With r²SCAN+rVV10, we obtain for Li2Ba4MgIrO6F6 (space group I4/mmm, tetragonal) a volume per atom of 13 Å³/atom.

Calculations on Zn2PdIrS5 (space group Cmcm, orthorhombic) with r²SCAN+rVV10 yield a volume per atom of 19 Å³/atom.

Calculations on MgScSbO5 (space group Cc, monoclinic) with r²SCAN+rVV10 yield a volume per atom of 12 Å³/atom.

Calculations on Ag3PtSbTe4 (space group Pbca) with r²SCAN+rVV10 yield a volume per atom of 25 Å³/atom.

With r²SCAN, we obtain for AlPO4 (space group P21/c) a volume per atom of 13 Å³/atom. When AlPO4 (P3221) is measured, the volume is 12.88 Å³/atom (298 K, diffraction).

Calculations on K4FeTe3 (space group P2_13, cubic) with r²SCAN+rVV10 yield a volume per atom of 38 Å³/atom.

Calculations on YSbSe4 (space group P2_1/m, monoclinic) with r²SCAN+rVV10 yield a volume per atom of 27 Å³/atom.

Calculations on Lu3Co13B2 (space group Cmmm, orthorhombic) with r²SCAN yield a volume per atom of 13 Å³/atom.